We ran DFT-r2SCAN on TeSeO$_4$ (space group P$\bar{4}$, no. 81) and found that its volume is 16 Å³ per atom. Experimentally, TeSeO4 (P1) has a volume of 15.14 Å³/atom (diffraction).
When Li$_3$YBi$_2$Se$_2$S$_4$ (space group P$\bar{3}$m1, no. 164) is calculated with r2SCAN+D4, the volume is 22 Å³ per atom.
We ran DFT-r2SCAN on Rh3ZnAl2 (space group P4/mmm) and found that its volume is 13 Å³ per atom.
We ran DFT-r2SCAN on LaCuIn (space group P$\bar{6}$2m, no. 189) and found that its volume is 24 Å³ per atom.
When W2B2O9 (space group Cmm2) is calculated with DFT-r2SCAN, the volume is 16 Å³ per atom.
We ran r2SCAN+rVV10 on Lu$_2$PI$_2$ (space group P$\bar{3}$m1, no. 164) and found that its volume is 29 Å³ per atom.
When LiIrSe2 (space group P-3m1) is calculated with DFT-r2SCAN, the volume is 18 Å³ per atom.
We ran DFT-HSE06 on Ba2TiPoO6 (space group Fm-3m) and found that its volume is 15 Å³ per atom.
We ran DFT-r2SCAN on YMgAg (space group P$\bar{6}$2m, no. 189) and found that its volume is 23 Å³ per atom. When it is measured, the volume is 23.37 Å³/atom (diffraction).
When AgPt$_2$Se$_3$ (space group P$\bar{3}$m1, no. 164) is calculated with r2SCAN+rVV10, the volume is 20 Å³ per atom.
When wurtzite-kesterite copper zinc silicon selenide is calculated with r2SCAN+rVV10, the volume is 21 Å³ per atom.
When NaCa4 (space group P63/mmc) is calculated with r2SCAN+rVV10, the volume is 42 Å³ per atom.
When MoSeS (molybdenum sulfide selenide) (space group R3m, no. 160) is calculated with HSE06+D3, the volume is 18 Å³ per atom.
When Sc2NCl2 (space group P-3m1) is calculated with r2SCAN+rVV10, the volume is 17 Å³ per atom.
When CaNiBi (space group F$\bar{4}$3m, no. 216) is calculated with DFT-r2SCAN, the volume is 23 Å³ per atom.
We ran DFT-r2SCAN on SrCuSb (space group P6$_3$/mmc, no. 194) and found that its volume is 26 Å³ per atom.